## Ca4LaSe5, (001) film, about 15 Å thick ({100} on the underlying cubic axes), with Sr for the outermost Ca
HSE06 hybrid DFT results
calculated electronic band gap: 0.00 eV

## VTaMgO6 (Cm, monoclinic)
rSCAN results
calculated electronic band gap: 2.70 eV

## ordered Mg0.2Zn0.8S0.8Se0.2 (Imm2, orthorhombic)
r2SCAN meta-GGA results
calculated electronic band gap: 2.57 eV

## Y2Pd2Au (P4/mbm), (100) surface, 3.7 Å film
HSE06 hybrid DFT results
calculated electronic band gap: 0.00 eV

## MgLa2Co2 (C2/m)
DFT (PBEsol) results
remark: doubtful: it relaxed to a cell whose proportions differ from the given one's by over 8%
calculated electronic band gap: 0.00 eV

## Hf2ZrCo3 (P4/mmm), (110) surface, 6.6 Å film
HSE06 hybrid DFT results
calculated electronic band gap: 0.00 eV

## CsCl2 (I4/mmm)
HSE06 hybrid DFT results
calculated electronic band gap: 4.10 eV

## InAuNi2 (P6mm, hexagonal), (10-10) surface, 5.8 Å thin film
HSEsol results
calculated electronic band gap: 0.00 eV

## Ag7PtPd (P-6, hexagonal)
DFT (PBEsol) results
calculated electronic band gap: 0.00 eV

## YCaSeS (R3m, rhombohedral), (11-20) surface, 9.9 Å thin film
DFT-LDA results
calculated electronic band gap: 0.00 eV

## LaPd2Ga (R-3m), (11-20) surface, 4.4 Å film
HSE06 hybrid DFT results
calculated electronic band gap: 0.00 eV

## orthorhombic VYO3
HSE06 hybrid DFT results
calculated electronic band gap: 2.36 eV
expt.: band gap = 1.7 eV (perovskite, single crystal, RIXS at O K edge)

## CoCrV2 (P4/mmm, tetragonal)
r²SCAN+rVV10 results
remark: doubtful
calculated electronic band gap: 0.00 eV

## TlO4Br (Pnma, orthorhombic), (001) surface, 3.8 Å thin film
HSE06 hybrid DFT results
calculated electronic band gap: 5.23 eV

## HfSTe, nanosheet
DFT (PBEsol) results
calculated electronic band gap: 0.00 eV

## MoRh (P4/mmm), (110) surface, 7.7 Å film
HSE06 hybrid DFT results
calculated electronic band gap: 0.00 eV
expt.: bulk MoRh (phase not stated): band gap = 0 eV (a metal, no gap)